Simulation summary

Calculations on the Ruddlesden-Popper Sr2TiO4(100) surface (t_film = 7.7 Å) with DFT (r2SCAN) yield an ionization potential of 4.11 eV.
With DFT (PBEsol), we obtain for the BaInTaO5(110) surface (space group #15) (t_film = 11.0 Å) an ionization potential of 5.41 eV.
Calculations on a sheet of SbGaTe3 (space group #11) (layer number N = 1) with HSEsol yield an ionization potential of 5.10 eV.
Calculations on a sheet of ZnTe (space group #166) (2-layer slab) with HSE06+D3 yield an ionization potential of 5.59 eV. Experiment gives ZnTe (cubic) an ionisation energy of 5.76 eV (298 K, photoelectric threshold).
With DFT (PBEsol), we obtain for the InAlSe2(010) surface (space group #2) (t_film = 20.2 Å) an ionization potential of 5.05 eV.
With DFT-LDA, we obtain for the IrSiTe(010) surface (space group #14) (t_film = 6.3 Å) an ionization potential of 5.01 eV.
With HISS, we obtain for the trigonal Li2ZrF6(11-20) surface (t_film = 10.0 Å) an ionization potential of 10.67 eV.
Calculations on the In2GeS(110) surface (space group #122) (t_film = 6.3 Å) with WC yield an ionization potential of 4.65 eV.
Calculations on a sheet of AsP (space group #156) (4-layer slab) with v2-sregTM (remark: doubtful: the smearing may have much effect on the result) yield an ionization potential of 5.49 eV.
With optB88-vdW, we obtain for the RbAuS2(100) surface (space group #127) (t_film = 15.3 Å) an ionization potential of 5.44 eV.
With r2SCAN+rVV10, we obtain for the (101) surface of Ba3Lu2O6 (space group I4/mmm) (4.2 Å film) an ionization potential of 4.23 eV.
With DFT (PBEsol), we obtain for the LiMgInO3(010) surface (space group #44) (t_film = 6.4 Å) an ionization potential of 5.45 eV.
With DFT-LDA, we obtain for a sheet of Sc2S3 (space group #164) (3-layer slab) an ionization potential of 7.05 eV.
Calculations on the NaAcPo2(10-10) surface (space group #166) (t_film = 8.3 Å) with DFT (r2SCAN) yield an ionization potential of 4.46 eV.
With DFT (PBEsol), we obtain for the (100) surface of Zr2N2O (space group I4/mmm) (6.0 Å film) an ionization potential of 4.63 eV.
With HISS, we obtain for a sheet of ZrSn2S2Se4 (space group #12) (2-layer slab) an ionization potential of 6.80 eV.
Calculations on the PtSnS(100) surface (space group #29) (t_film = 9.2 Å) with DFT (r2SCAN) (remark: doubtful: this method may have relaxed the cell to another structure than the given one) yield an ionization potential of 4.80 eV.
With hybrid DFT (HSE06), we obtain for the LaYCu2O4(11-20) surface (space group #164) (t_film = 3.7 Å) an ionization potential of 5.29 eV.
Calculations on a sheet of Pt2SSe3 with DFT-LDA (remark: doubtful) yield an ionization potential of 6.14 eV.
With DFT (PBEsol), we obtain for the RbIO2F2(100) surface (space group #29) (t_film = 4.2 Å) an ionization potential of 6.81 eV.
With r2SCAN+D3(BJ)-ATM, we obtain for the Ca2AlBiO6(010) surface (space group #14) (t_film = 11.1 Å) an ionization potential of 6.12 eV.
With DFT (PBEsol), we obtain for the SrS2(010) surface (space group #15) (t_film = 4.5 Å) an ionization potential of 5.03 eV.
Calculations on the (111) face of ceria (CeO2) (t_film = 9.3 Å) with hybrid DFT (HSE06) yield an ionization potential of 7.22 eV. In the lab, CeO2 (Fm-3m) shows an ionisation energy of 7.7 eV (film, (111) face, photoelectron spectroscopy).
Calculations on the (100) surface of InGa4P5 (space group I-4m2) (7.8 Å film) with mBEEF yield an ionization potential of 5.70 eV.